DFT results

formula, symmetry, case, measured, method, calculated bandgap [eV]
GaTe, R-3m, "sheet, 2 layers", "GaTe (C2/m): band gap 1.67 eV (nanostructure, 4 layers, room-temperature photoluminescence peak)", HSE06+D3, 1.57
Ir2NiCu2Al5, Amm2, "(010) surface, 4.2 Å film", -, HISS, 0.00